DFT-r2SCAN predicts that Be2LiBS4 (Pmn2_1) has a calculated minimum direct band gap of 3.98 eV.
DFT-r2SCAN predicts that Bi2KO2F3 (I4/mmm) has a calculated minimum direct band gap of 4.00 eV.
DFT-HSE06 predicts that GaLiSi2N4 (Pc) has a calculated minimum direct band gap of 5.58 eV.
Measurements on BiNbO4 (Pnna) find an optical gap of 3.08 eV (at an unstated temperature, by diffuse reflectance, on a polycrystal). Measurements on BiNbO4 (P-1) find a band gap of 3.36 eV (powder, diffuse reflectance). Measurements on BiNbO4 (phase not stated) find a density of 7.297 g/cm³ (from XRD lattice parameters). DFT-HSE06 gives bismuth niobate (Pnna) a calculated minimum direct band gap of 4.53 eV, a calculated Eg^SOC of 4.16 eV, a ρ_calc of 7.24 g/cm3 and a decomposition energy (negative if stable) of -36 meV atom⁻¹.
DFT-HSE06 gives GaInSeS (P-6m2) a calculated minimum direct band gap of 1.62 eV.
DFT-r2SCAN gives K2TaO3(OH) (Cm) a calculated minimum direct band gap of 3.52 eV.
As measured, Tl2S (R-3) has a band gap of 1.2 eV. DFT-HSE06 gives thallium(I) sulfide (P31m) a calculated minimum direct band gap of 1.60 eV and a calculated Eg^SOC of 1.24 eV.
DFT-r2SCAN predicts that CaThF6 (I213) has a calculated minimum direct band gap of 7.06 eV and a calculated Eg^SOC of 6.97 eV.
DFT-HSE06 gives K4SeS (R-3m) a calculated minimum direct band gap of 3.11 eV.
DFT-r2SCAN gives OsLi2O4 (C2/m) a calculated minimum direct band gap of 0.59 eV.
r2SCAN+rVV10 predicts that Na3TeCl (Pm-3m) has a calculated minimum direct band gap of 2.46 eV.
DFT-HSE06 predicts that BaZnSbH (P3m1) has a calculated minimum direct band gap of 1.99 eV.